Computed values

Within Stillinger-Weber (force field), Zn2Hg2S2TeSe (Cm, No. 8) is found to have a V/N of 25.0 Å^3/atom.

Within r2SCAN+rVV10, orthorhombic VBiO4 is found to have a V/N of 13.1 Å^3/atom. Experimentally, it has a volume of 13.51 Å³/atom (diffraction).

Nb2Se (P4/nmm, No. 129) was studied in r2SCAN+D3(BJ), where its V/N equals 18.7 Å^3/atom. Measurements on Nb2Se (C2/m) find a volume of 18.51 Å³/atom (diffraction).

Hg2Zn2TeSe3 (Cm, No. 8) was studied in HISS, where its V/N equals 27.1 Å^3/atom.

PtNi3Ta8 (P422, No. 89) was studied in r²SCAN, where its V/N equals 16.0 Å^3/atom.

Within r2SCAN+SOC, YSn (P21/m) is found to have a V/N of 27.5 Å^3/atom.

Co2Pt2Ni5 (C2/m) was studied in r²SCAN, where its V/N equals 11.8 Å^3/atom.

Within r2SCAN+rVV10, In4CoPd (P4/mmm, No. 123) is found to have a V/N of 20.3 Å^3/atom.

Rh5Cu (C2/m) was studied in GGA-PBEsol, where its V/N equals 13.2 Å^3/atom.

TiSi3C4 (Cm, No. 8) was studied in r2SCAN+D3(BJ)-ATM, where its V/N equals 10.9 Å^3/atom.

Ga4InP2N2Sb (Cm, No. 8) was studied in PET-OMat-S (machine-learned potential), where its V/N equals 19.1 Å^3/atom.

Within SG4, CuZn3Au12 (Im-3m, No. 229) is found to have a V/N of 16.0 Å^3/atom.

Within BEEF-vdW, TiCdTlCsO4 (I-4, No. 82) is found to have a V/N of 20.4 Å^3/atom.

Within PET-OMAD-S (machine-learned potential), RuSn4 (Ccce) is found to have a V/N of 22.9 Å^3/atom.

Within HSE, MgTeO4 (P2/c, No. 13) is found to have a V/N of 10.9 Å^3/atom.

Zn5SSe2Te2 (I-4m2, No. 119) was studied in r2SCAN+D4, where its V/N equals 24.0 Å^3/atom.

SnScZr5Mg (Amm2, No. 38) was studied in GGA-PBEsol, where its V/N equals 21.7 Å^3/atom.

rutile-type MoO2 was studied in r²SCAN, where its V/N equals 10.9 Å^3/atom. Experimentally, it has a volume of 11.02 Å³/atom (diffraction).

SnSc2N (R-3m, No. 166) was studied in GGA-PBEsol, where its V/N equals 16.6 Å^3/atom.

Within PET-OMat-S (machine-learned potential), NaSbSeS (P2/m, No. 10) is found to have a V/N of 25.0 Å^3/atom.

Zr7HfN8O4 (Imm2, No. 44) was studied in MACE-MPA-0+D3(BJ) (machine-learned potential), where its V/N equals 17.9 Å^3/atom.

PtSc6SeS (P-6, No. 174) was studied in HSE, where its V/N equals 19.7 Å^3/atom.

Within r²SCAN, Rh2Mg2Si (P4/mbm, No. 127) is found to have a V/N of 15.9 Å^3/atom.

Ti5CN4 (I4/mmm) was studied in r2SCAN+rVV10, where its V/N equals 9.5 Å^3/atom.

Hg4BeTe5 (Cm, No. 8) was studied in PET-MAD-S 1.6 (machine-learned potential), where its V/N equals 32.5 Å^3/atom.

Hg4CdSe2Te3 (I-4m2, No. 119) was studied in GGA-PBEsol, where its V/N equals 32.1 Å^3/atom.

Pd8AgGa2 (C2/m) was studied in r²SCAN, where its V/N equals 15.0 Å^3/atom.

SnRu5Ti4 (P4/mmm, No. 123) was studied in r²SCAN, where its V/N equals 14.8 Å^3/atom.

Ba2Pb (Pnma) was studied in r²SCAN, where its V/N equals 45.3 Å^3/atom.

Within GGA-PBEsol, zinc-blende CdS (F-43m) is found to have a V/N of 24.8 Å^3/atom. In the lab, it shows a volume of 24.81 Å³/atom (diffraction).

Hg4MgS3Se2 (F222, No. 22) was studied in PET-OMat-S (machine-learned potential), where its V/N equals 27.7 Å^3/atom.

Cu2HgSiTe4 (Pmn21) was studied in r²SCAN, where its V/N equals 28.0 Å^3/atom.